Computed values

[DFT (r2SCAN)] hexagonal-diamond Ge [P63/mmc], +1.5% uniaxial strain along [1-100]: volume = 23.0 Å³ per atom; vs experiment: unstrained Ge (Fd-3m): volume = 22.64 Å³/atom (298 K, diffraction)
[SOGGA] CaLaSi2 [Pmc21, No. 26]: volume = 23.7 Å³ per atom
[PET-MAD-S 1.6+D3(BJ) (machine-learned potential)] Mg3CdZn2Se6 [P3m1]: volume = 25.1 Å³ per atom
[SOGGA] L12 Ni3Co: volume = 10.3 Å³ per atom
[DFT-PBEsol] Rh2NiAl3 [P4/mmm, No. 123]: volume = 12.7 Å³ per atom
[r²SCAN+D3(BJ)-ATM] ordered Ta0.5Nb0.5Au5 [C2/m, No. 12]: volume = 17.5 Å³ per atom
[HSE06+D3(BJ)] Ga4TeSeS2 [Cm, No. 8]: volume = 23.9 Å³ per atom
[DFT (r2SCAN)] ordered Cd0.5Hg0.5Se [P4/mmm, No. 123]: volume = 23.3 Å³ per atom
[HSE12] TaPtAl [F-43m, No. 216]: volume = 18.0 Å³ per atom
[DFT-PBEsol] BaPtS [P63/mmc]: volume = 22.9 Å³ per atom
[DFT-PBEsol] Li2CdF6 [Fm-3m, No. 225]: volume = 13.0 Å³ per atom
[SG4] Sr6In2GaSi3 [C2]: volume = 30.3 Å³ per atom
[PET-OMat-S (machine-learned potential)] In2Al2PSb3 [R3m], -2% biaxial strain in the (0001) plane: volume = 29.8 Å³ per atom
[PET-OMat-S (machine-learned potential)] rock salt hafnium carbide [Fm-3m, No. 225], ε_[110] = +1%, uniaxial: volume = 12.6 Å³ per atom
[r²SCAN+SOC] SrCa3Au4P4 [C2/m, No. 12]: volume = 21.3 Å³ per atom
[DFT-PBEsol] Y3Sc5O4 [C2, No. 5]: volume = 16.8 Å³ per atom
[SevenNet-0 (machine-learned potential)] ScCu5 [P6/mmm, No. 191]: volume = 14.1 Å³ per atom
[r²SCAN+D4] PSe2 [C2, No. 5]: volume = 26.7 Å³ per atom
[DFT (r2SCAN)] ordered Cd0.5Mg0.5Te [P4/mmm, No. 123]: volume = 27.4 Å³ per atom
[rSCAN] SnGeSi6 [Pm]: volume = 22.0 Å³ per atom
[HISS] V5Cu [Cmmm, No. 65]: volume = 12.8 Å³ per atom
[DFT (r2SCAN)] NbGaF6 [P312, No. 149] (remark: doubtful: it relaxed to a cell whose proportions differ from the given one's by over 8%): volume = 17.7 Å³ per atom
[hybrid DFT (HSE06)] CsLuCdBr6 [P312, No. 149]: volume = 41.0 Å³ per atom
[DFT (LDA)] CaZnAl4 [F-43m, No. 216]: volume = 18.6 Å³ per atom
[r²SCAN+D3(BJ)+SOC] ScZr2MgN [P4/mmm, No. 123]: volume = 18.1 Å³ per atom
[SevenNet-0+D3(BJ) (machine-learned potential)] Ca2ZnH3O3F3 [Cm, No. 8]: volume = 13.1 Å³ per atom
[optPBE-vdW] Sc2RhSn [P4/mmm, No. 123]: volume = 20.0 Å³ per atom
[DFT-PBEsol] In7P5Sb2 [R3m, No. 160]: volume = 27.9 Å³ per atom
[DFT (r2SCAN)] Hf2SnSb3 [P-4m2], +2.25% biaxial strain in the (100) plane: volume = 24.4 Å³ per atom
[DFT (r2SCAN)] BaCaCuAl [R3m, No. 160]: volume = 33.7 Å³ per atom
[DFT (LDA)] half-Heusler CoNbSb [F-43m, No. 216]: volume = 16.7 Å³ per atom
[DFT-PBEsol] Ba2Al4Si3Sn [P-4m2, No. 115]: volume = 22.6 Å³ per atom